Calculated properties

SnCdCu2O4 in C2/m, no. 12, (001) in-plane biaxial strain of -2% by MACE-MPA-0+D3(BJ) (machine-learned potential) => mean atomic volume 14.0 Å³/atom
WTaS2Se2, 2D slab by PBE+SOC => calculated E_gap 0.00 eV
Co4YGdB4 in P4/mmm, no. 123 by PBE+U => formation energy from the elements -0.55 eV/atom
manganese selenide in P6_3/mmc, no. 194, (10-10) in-plane biaxial strain of +1.5% by PBEsol => magnetic moment 0.00 μB per atom
D022 Pd3Ta in I4/mmm, no. 139 by PBE => DOS within ~0.4 eV of EF 0.409 states/eV per atom
PdNiSn2 in Pmc21, -3% uniaxial strain along [010] by PBEsol => calculated E_gap 0.00 eV
Hf2ZrMg3O9 in P4/mmm, no. 123 by PBEsol => mean atomic volume 13.3 Å³/atom
beta1-ZnNi, uniaxially strained by +1% along [110] by optB88-vdW => mean atomic volume 12.1 Å³/atom; vs measured: unstrained ZnNi (P4/mmm): volume = 12.19 Å³/atom (diffraction)